Compound & Space group & System & Method & Remark & Result & measured \\
\hline
MoTe$_2$ & - & 2D slab, biaxial in-plane strain ε = -3% & MACE-MPA-0 (machine-learned potential) & - & strain-induced change in total energy 20.45 meV/atom; mean normal membrane stress (tension positive) -3.169 N/m & - \\
B2 MgLu & Pm-3m & - & MACE-MPA-0 (machine-learned potential) & - & Hill shear modulus 23.32 GPa; Hill Young's modulus E$_H$ 60.03 GPa; single-crystal elastic constant C11 61.67 GPa; single-crystal elastic constant C12 39.57 GPa; single-crystal elastic constant C44 38.26 GPa; VRH Poisson's ratio 0.287 & - \\
In$_2$Mn$_2$N$_3$Cl$_3$ & No. 187 & - & r²SCAN & - & total magnetic moment per atom 0.70 μB/atom & - \\
CdZnSSe & P3m1 & +1% biaxial strain in the (0001) plane, other dimensions held & PBEsol & - & strain-induced change in total energy 2.018 meV/atom; direction-averaged in-plane stress σ$_{ip}$ (positive for tension) 1.327 GPa & - \\
Sb$_2$O$_3$ & No. 227 & biaxially strained by +1% in the (001) plane, cell otherwise fixed & LDA & doubtful & orientationally averaged effective hole mass (harmonic average) 1.854 m₀ & - \\
CsCl-type PdMg & No. 221 & - & r²SCAN & - & average volume per atom 15.7 Å³/atom & volume 15.78 Å³/atom (diffraction) \\
NbVMoO$_8$ & No. 8 & uniaxially strained by +1% along [001] & r²SCAN & - & orientationally averaged effective hole mass (harmonic average) 2.099 m₀; strain-induced change in total energy 0.335 meV/atom; uniaxial stress (tension positive) 1.136 GPa & - \\
ScNbH$_2$ & No. 47 & uniaxially strained by +2.4% along [100] & PBE & - & D(E) averaged from about 0.2 eV below to about 0.2 eV above E$_F$ 0.487 states/eV per atom; Fermi-surface average of v$_F$ 3.059 10⁵ m/s; strain-induced change in total energy 4.075 meV/atom; uniaxial stress (tension positive) 4.594 GPa & - \\
Cd$_2$InGa$_3$O$_8$ & No. 166 & (0001) plane strained biaxially by +1.2% & HSE06@PBE & - & calculated minimum direct energy gap 2.924 eV & - \\
Ag$_4$In$_7$Sn & No. 215 & - & r2SCAN+D3(BJ) & - & D(E) averaged from about 0.4 eV below to about 0.4 eV above E$_F$ 0.372 states/eV per atom & - \\
BaCaSn$_2$O$_6$ & No. 123 & - & LDA & - & average volume per atom 13.0 Å³/atom & - \\
V$_2$AlC MAX phase & No. 194 & - & PET-OMat-S (machine-learned potential) & - & average volume per atom 12.0 Å³/atom & - \\
Li$_6$NBr$_3$ & No. 87 & uniaxially strained by -4.5% along [100] & r²SCAN & doubtful & orientationally averaged effective hole mass (harmonic average) 2.599 m₀ & - \\
HfZrSnS$_6$ & No. 156 & - & PET-OMAD-S+D3(BJ) (machine-learned potential) & - & incompressibility 47 GPa & - \\
nickeline (NiAs) & No. 194 & - & LDA & - & D(E) averaged from about 0.2 eV below to about 0.2 eV above E$_F$ 0.561 states/eV per atom; Fermi-surface average of v$_F$ 5.788 10⁵ m/s & - \\
NiCu$_2$Al & No. 160 & - & PBEsol & - & average volume per atom 11.9 Å³/atom & - \\
W3Mo & P2/m & +4.5% shear strain between [001] and [010] & PET-OMat-S (machine-learned potential) & - & strain-induced change in total energy 13.41 meV/atom; shear stress component 5.968 GPa & - \\
SnMoS$_2$Te$_2$ & No. 156 & - & LDA & - & calculated energy gap 0.00 eV & - \\
TiMo$_3$Ge$_8$ & No. 6 & uniaxially strained by -3% along [100] & PBEsol & - & average volume per atom 15.5 Å³/atom & - \\
PbSiC2 & R3m & on the lattice of SnSiC2 & PBE & - & single-crystal elastic constant C33 402.5 GPa; single-crystal elastic constant C44 75.73 GPa & - \\
K$_2$SrH$_2$Br$_2$ & No. 123 & P = 2 GPa & PBEsol+D3 & - & average volume per atom 27.1 Å³/atom & - \\
SnSiGe2 & Pm & +1.5% biaxial strain in the (100) plane, other dimensions held & SevenNet-0 (machine-learned potential) & - & strain-induced change in total energy 3.833 meV/atom; direction-averaged in-plane stress σ$_{ip}$ (positive for tension) 1.556 GPa & - \\
CsCl-type AuLi & Pm-3m & - & PBE & - & average volume per atom 15.3 Å³/atom & - \\
willemite-II Si3N4 & I-43d & - & PBEsol & doubtful: it includes the strain energy of another functional's geometry & energy relative to the P63/m phase 85.19 meV/atom & - \\